Calculated properties

orthorhombic CuTaS<sub>3</sub> (space group Pnma); DFT (r2SCAN); volume per atom: 21 Å3/atom [lab value: volume 19.80 Å³/atom (diffraction)]
NaCuHf(CN2)3 (space group P63); r2SCANh; volume per atom: 13 Å3/atom
monoclinic BeWCl<sub>5</sub> (space group C2/m); r2SCAN+U+rVV10; volume per atom: 26 Å3/atom
tetragonal CsFe<sub>2</sub>F<sub>7</sub> (space group P4/mmm); DFT (PBE); volume per atom: 16 Å3/atom
Pt2AgSi (space group Cmcm); DFT (r2SCAN); volume per atom: 16 Å3/atom
Cs2MnO3 (space group C2/c); r2SCAN+U; volume per atom: 20 Å3/atom
tetragonal Li<sub>3</sub>NiH<sub>5</sub> (space group P4/mmm); DFT (r2SCAN); volume per atom: 8 Å3/atom
triclinic OsC<sub>2</sub>O<sub>2</sub>I<sub>3</sub> (space group P1); r2SCAN+D3; volume per atom: 28 Å3/atom
Fe3O3(BO3) (space group P63/m); DFT (r2SCAN); volume per atom: 10 Å3/atom [lab value: Fe3O3(BO3) (Pnma): volume 9.60 Å³/atom (diffraction)]
Tb2Mg2Ru (space group I4/mmm); DFT (r2SCAN); volume per atom: 24 Å3/atom
orthorhombic GeVBr<sub>2</sub>Cl<sub>2</sub> (space group I2<sub>1</sub>2<sub>1</sub>2<sub>1</sub>); r2SCAN+U; volume per atom: 28 Å3/atom
hexagonal ZrTaB<sub>4</sub> (space group P6/mmm); DFT (PBE); volume per atom: 10 Å3/atom